When MgCdZn4O6(1 0 0) [C2/m] (6.5 Å thick) is calculated with DFT-PBEsol, the calculated band gap Eg is 0.65 eV. When Ca3Bi2Sb [P63/mcm] is calculated with MACE-MPA-0 (machine-learned potential), the formation energy is -0.83 eV per atom. When a substitutional Pb impurity at the Ga site (Pb_Ga) (site 5 of 7) in Ga7AlTe4Se4 [P3m1] (1 out of 21) is calculated with optB86b-vdW (remark: doubtful), the net spin magnetisation per cell is 0.250 μ_B and the highest spin magnetic moment among all atomic sites is 0.031 μ_B. When Mn8Co4Si3Ge [P-43m] is calculated with DFT-r2SCAN (remark: doubtful), the average volume per atom is 11.4 A^3/atom. We ran r2SCAN-L on Co12HfTiSi8 [P-6m2] and found that its DOS within ~0.4 eV of EF is 0.695 states/eV per atom. When HfAuAl(11-20) [P63/mmc] (6.7 Å thick) is calculated with SCAN+rVV10, the DOS within ~0.2 eV of EF is 0.782 states/eV per atom. When Pd3ZnIn2(1 0 1) [P4/mmm] (9.0 Å thick) is calculated with DFT-r2SCAN, the surface formation energy is 1.34 J m-2. When neutral antisite Zn on the vanadium sublattice (Zn_V) in VRu2Zn [Fm-3m] (32-atom supercell) is calculated with N12, the DOS within ~0.4 eV of EF is 0.864 states/eV per atom. We ran DFT-PBEsol on Sn substituting for Sb (site 1 of 2) in In3GaSb4 [C2] (1 in 12) and found that its DOS within ~0.4 eV of EF is 0.431 states/eV per atom. When La2CrFeB8 [Amm2] is calculated with DFT-r2SCAN, the net magnetic moment μ is 0.17 Bohr magnetons per atom. When TaPd2Zn(1 1 0) [P4/mmm] (6.0 Å thick) is calculated with DFT-r2SCAN, the mean NN distance is 2.667 angstrom, the film thickness (nucleus to nucleus) is 4.217 angstrom and the shortest interatomic distance is 2.633 angstrom. When a substitutional Se impurity at the Nb site (Se_Nb) in fergusonite lanthanum niobate (1 out of 4) is calculated with vdW-DF2 (remark: doubtful), the calculated widest DOS gap near the Fermi level EF is 1.800 eV. As measured, LaNbO4 (C2/c) has an optical gap of 4.35 eV (from a fit that allows for excitons, at an unstated temperature, by diffuse reflectance, on a powder). When Rb2SiH5F [I4mm] is calculated with revTPSS, the CBM effective mass is 0.60 m₀. We ran DFT-PBEsol on the (110) surface of Pt3Ag5 [P4/mmm] (5.9 Å film) and found that its surface formation energy is 1.55 J m-2. When a substitutional Pb impurity at the Al site (Pb_Al) (11-fold site) in δ-Al3Ni2 [P-3m1] (1 out of 18) is calculated with DFT-PBEsol, the energy of substitution is 1.67 eV. We ran DFT-PBEsol on a neutral Sn-site vacancy (V_Sn) (site 2 of 2) in La12InSn3 [P4/mmm] (32-atom supercell) and found that its DOS within ~0.4 eV of EF is 1.294 states/eV per atom.